{"formula": "TiW2O6", "sg": "P21/c, monoclinic", "xc": "r2SCAN", "cell volume per atom [Å^3/atom]": 11}
{"formula": "TaRh3Si", "sg": "C2/m", "xc": "r2SCAN", "cell volume per atom [Å^3/atom]": 14}
{"formula": "zinc thioaluminate", "sg": "Pc, monoclinic", "xc": "r²SCANh", "cell volume per atom [Å^3/atom]": 21, "measured": "ZnAl2S4 (Fd-3m): volume = 17.88 Å³/atom (diffraction)"}
{"formula": "ZnAl2SnO5", "sg": "Pca21, orthorhombic", "xc": "r²SCAN+rVV10", "cell volume per atom [Å^3/atom]": 11}